First-principles data

tetragonal Nb-Rh-Pt-Ag compound NbRhPtAg [I-4m2] / r2SCAN+SOC / cell volume per atom 15.6 A^3/atom
AuCrS2 [R-3m], -1% biaxial strain in the (10-10) plane / r2SCAN50 / calculated VBM–CBM gap 4.56 eV
rhombohedral LuZnPO [R-3m] / r2SCAN+D3(BJ)-ATM / lowest optical phonon frequency at Γ (imaginary shown as negative) 81.86 cm^-1 / one-third of the trace of the high-frequency dielectric tensor 7.783 / polarization-averaged long-wavelength refractive index 2.790
monoclinic Al<sub>2</sub>TeS<sub>2</sub> [Cc] / r2SCAN / ΔH<sub>f</sub> -0.97 eV atom⁻¹
rhombohedral YInCO [R-3m] / r2SCAN / effective mass of electrons 0.26 m₀
trigonal hafnium niobium vanadium nitride (HfNb<sub>2</sub>VN<sub>4</sub>) [P3m1] / MS0 / cell volume per atom 10.3 A^3/atom
orthorhombic Se [Cmcm] / PBEsol+SOC / calculated min. direct gap 0.772 eV; vs experiment: Se (P3221): smallest direct gap = 1.95 eV (at an unstated temperature)
orthorhombic Ba<sub>4</sub>Zn<sub>4</sub>SiGePb<sub>2</sub> [Imm2] / HISS / density of states within about 0.4 eV of the Fermi energy 0.238 states/eV per atom / mixing energy relative to Ba<sub>2</sub>Zn<sub>2</sub>SiPb and Ba<sub>2</sub>Zn<sub>2</sub>GePb in the P-6m2 structure -0.184 meV atom⁻¹
rhombohedral Ga$_3$AlNbZr [No. 160] / HSE06 / density of states within about 0.4 eV of the Fermi energy 0.316 states/eV per atom / isotropic shear modulus μ (Hill approximation) 84.40 GPa / VRH-averaged elastic modulus E 209.8 GPa / max. Γ phonon freq. (computed cell) 421.0 cm^-1 / mixing energy relative to ZrNbAl<sub>4</sub> and ZrNbGa<sub>4</sub> in the F-43m structure -26.55 meV atom⁻¹ / Poisson's ratio from the Hill-averaged bulk and shear moduli 0.243
monoclinic calcium indium gallium telluride (Ca<sub>2</sub>In<sub>3</sub>GaTe<sub>8</sub>) [Pm] / evGW0@r2SCAN / calculated VBM–CBM gap 1.68 eV
trigonal Zr-V-Mo compound ZrVMo [P3m1] / PET-OMAD-S (machine-learned potential) (remark: without LO-TO splitting) / highest optical phonon frequency at Γ 215 cm^-1
In3Ga2Al2P7 [I-4m2] / GFN1-xTB (tight binding) / lowest optical phonon frequency at Γ (imaginary shown as negative) 43.05 cm^-1
SnZrCl6 [R-3], +1.6% uniaxial strain along [0001] / SOGGA (remark: without LO-TO splitting) / highest optical phonon frequency at Γ 322 cm^-1
orthorhombic GaAl<sub>2</sub>NP<sub>2</sub> [Imm2] / r2SCAN (remark: without LO-TO splitting) / highest optical phonon frequency at Γ 709 cm^-1
tetragonal Pd-Ag-Sn compound Pd<sub>2</sub>AgSn [P4/mmm] / OFR2 / ΔH<sub>f</sub> -0.29 eV atom⁻¹
Sr2SnI6 [C2/m], +3% biaxial strain in the (001) plane / rVV10 / lowest optical phonon frequency at Γ (imaginary shown as negative) 16.04 cm^-1